First-principles data

Q: What does DFT-LDA give for rhombohedral NbMoS4 [R3m, #160] (under uniaxial strain of +1.6% in the [1-100] direction, other dimensions fixed)?
A: The D(E) averaged from about 0.2 eV below to about 0.2 eV above E_F is 0.416 states/eV per atom, the strain energy is 3.059 meV per atom and the σ_uniaxial (tensile > 0) is 3.384 GPa.

Task: estimate the DFT (PBEsol) result for cubic TiNiAl2 [Fm-3m, #225] (pressurized to 4.5 GPa).
Answer: D(E) averaged from about 0.2 eV below to about 0.2 eV above E_F 1.036 states/eV per atom, average Fermi velocity 2.179 10⁵ m/s and spin polarization near the Fermi level 0.95 %

Q: What does DFT (PBE) give for rhombohedral ZrMoN2 [R-3m, #166]?
A: The D(E) averaged from about 0.2 eV below to about 0.2 eV above E_F is 0.532 states/eV per atom and the average Fermi velocity is 4.894 10⁵ m/s.

Q: What does DFT (PBEsol) give for monoclinic Ta3Ti2C5 [C2/m, #12]?
A: The D(E) averaged from about 0.2 eV below to about 0.2 eV above E_F is 0.309 states/eV per atom.

Measurements on Al (Fm-3m) find a shear modulus of 26 GPa (bulk) and a Young's modulus of 70 GPa (thin rod).
Q: What does DFT (PBEsol) give for hexagonal close-packed aluminium (initial structure: hcp)?
A: The D(E) averaged from about 0.2 eV below to about 0.2 eV above E_F is 0.410 states/eV per atom, the average Fermi velocity is 15.03 10⁵ m/s, the polycrystalline shear modulus in the Voigt-Reuss-Hill approximation is 23.03 GPa, the Hill Young's modulus E_H is 63.01 GPa and the ΔE vs. FCC is 36.21 meV per atom.

Q: What does r2SCAN meta-GGA give for B20 RhSn ([110] axis strained uniaxially by -0.5%) (remark: doubtful)?
A: The D(E) averaged from about 0.2 eV below to about 0.2 eV above E_F is 0.228 states/eV per atom.

Q: What does DFT-LDA give for hexagonal NbPBr [P-6m2, #187] (+1.5% biaxial strain parallel to (0001)) (remark: doubtful)?
A: The D(E) averaged from about 0.2 eV below to about 0.2 eV above E_F is 0.430 states/eV per atom.

Experimentally, unstrained SrRuO3 (Pnma) has an ordered moment of 1.4 μB (for Ru, neutron powder diffraction).
Q: What does DFT (PBE) give for tetragonal monostrontium ruthenate [I4/mcm, #140] ([001] axis strained uniaxially by +1%)?
A: The D(E) averaged from about 0.2 eV below to about 0.2 eV above E_F is 0.440 states/eV per atom, the spin polarization near the Fermi level is -33.63 %, the highest spin magnetic moment among all atomic sites is 1.303 μ_B, the strain energy is 0.854 meV per atom and the σ_uniaxial (tensile > 0) is 2.124 GPa.

Task: estimate the RPBE result for VMoC2 [R-3m].
Answer: D(E) averaged from about 0.2 eV below to about 0.2 eV above E_F 0.561 states/eV per atom and average Fermi velocity 5.105 10⁵ m/s

Task: estimate the RPBE+D3 result for rhombohedral AlCu [R-3m, #166].
Answer: D(E) averaged from about 0.2 eV below to about 0.2 eV above E_F 0.331 states/eV per atom and average Fermi velocity 9.315 10⁵ m/s

Q: What does DFT-LDA give for cubic triiron aluminide [Fm-3m, #225] (pressurized to 10 GPa) (remark: doubtful: the average over energy may be far from the value at the Fermi level itself, and can even change the other way)?
A: The D(E) averaged from about 0.2 eV below to about 0.2 eV above E_F is 0.843 states/eV per atom and the spin polarization near the Fermi level is -27.45 %.

Task: estimate the DFT (PBE) result for trigonal vanadium(IV) selenide [P-3m1, #164].
Answer: D(E) averaged from about 0.2 eV below to about 0.2 eV above E_F 0.551 states/eV per atom, spin polarization near the Fermi level -1.46 % and highest spin magnetic moment among all atomic sites 0.753 μ_B

Task: estimate the DFT (PBEsol) result for orthorhombic RhPd2Ni [Pmm2, #25].
Answer: D(E) averaged from about 0.2 eV below to about 0.2 eV above E_F 1.716 states/eV per atom, average Fermi velocity 2.280 10⁵ m/s, spin polarization near the Fermi level -13.13 % and highest spin magnetic moment among all atomic sites 0.707 μ_B

Q: What does optB88-vdW give for L12 TaCo3 [Pm-3m] (-1.5% biaxial strain in the (110) plane)?
A: The D(E) averaged from about 0.2 eV below to about 0.2 eV above E_F is 0.994 states/eV per atom, the average Fermi velocity is 2.568 10⁵ m/s, the strain energy is 8.552 meV per atom and the direction-averaged in-plane stress σ_ip (positive for tension) is -8.361 GPa.

Q: What does DFT (PBE) give for tetragonal LaPdRuSn2 [I-4m2, #119]?
A: The D(E) averaged from about 0.2 eV below to about 0.2 eV above E_F is 0.739 states/eV per atom.

Task: estimate the DFT (PBE) result for orthorhombic MoHfS4 [Cmmm, #65].
Answer: D(E) averaged from about 0.2 eV below to about 0.2 eV above E_F 0.788 states/eV per atom